Computed values

With MACE-MPA-0 (machine-learned potential), we obtain for the (110) Ta3Ru surface (Fm-3m) (film thickness 9.0 Å) a surface energy of 2.57 J/m².
With rev-vdW-DF2, we obtain for a neutral Hf-on-Te antisite (HfTe) in Hf3ZrSe6Te2 (P2/m) (pure-element reservoirs, 24-atom supercell) (remark: doubtful: it includes the strain energy of another functional's geometry) a defect formation energy of 3.10 eV.
Calculations on a slab cut parallel to the (001) plane of FeNi2 (about 9 Å thick, with cobalt in place of the outermost iron) with r2SCAN yield a net moment of 1.35 μB per atom.
Calculations on a neutral Be vacancy (VBe) in K4BeAs2 (R-3m) (supercell of 49 atoms) with HSE06 (remark: doubtful) yield a calculated widest gap near the Fermi level of 0.953 eV.
Calculations on anti-B-sesquioxide-type Mg3N2 with HSE06 yield a calculated smallest direct gap of 2.668 eV. Experimentally, Mg3N2 (Ia-3) has a band gap of 2.8 eV.
Calculations on a neutral Ge vacancy (VGe) (site 3 of 6) in Sn2Ge6Se7Te (Pm) (supercell of 32 atoms) with PBE0 (remark: doubtful: the cells may differ in a second way, such as a distortion that only some of them made, so their differences needn't come from the stated change) yield a calculated widest gap near the Fermi level of 0.713 eV and a calculated gap between filled and empty levels of 0.713 eV.
Calculations on a neutral O interstitial in Sn4GeTe5 (C2/m) (30-atom cell, from the pure elements) with r2SCAN (remark: doubtful) yield a defect formation energy of -1.16 eV.
Calculations on the (110) IrCuAl2 surface (Cmme) (film thickness 8.6 Å) with rev-vdW-DF2 yield a density of states within about 0.2 eV of the Fermi level of 0.379 states/eV per atom.
With LDA, we obtain for a neutral Cu-on-Co antisite in CoCuAl (P21/m) (24-atom cell) a density of states within about 0.4 eV of the Fermi level of 0.804 states/eV per atom, a spin polarisation near the Fermi level of -50.19 %, a net spin moment of the cell of 8.44 μB and a largest spin moment on one atom of 1.285 μB.
With PBEsol, we obtain for a (110) film of ZrAuZn2 (about 9 Å thick, with Ga for the outermost Zn) a mean distance to the nearest neighbour of 2.735 Å, a height between the outermost atoms of 7.485 Å and a distance from a replaced site to the nearest atom of the rest of the film of 2.752 Å.
Calculations on Se at the S position (SeS) (1-fold site) in PbN2S2 (P212121) (1 in every 16 substituted) with optB86b-vdW (remark: doubtful: it includes the strain energy of another functional's geometry) yield a substitution energy of 0.34 eV.
With WC, we obtain for the (101) surface of FeRh2Al3 (P4/mmm) (8.3 Å film) a work function of 4.01 eV.